Computed values

Ru3Sb [Pm-3m] | SevenNet-l3i5 (machine-learned potential) | bulk modulus 254 GPa
Janus SnSSe [P3m1], at 1 GPa | r²SCAN+D3(BJ) | computed energy band gap 0.92 eV; vs experiment: SnSSe (alloy, P-3m1): band gap = 1.59 eV (nanostructure, diffuse reflectance)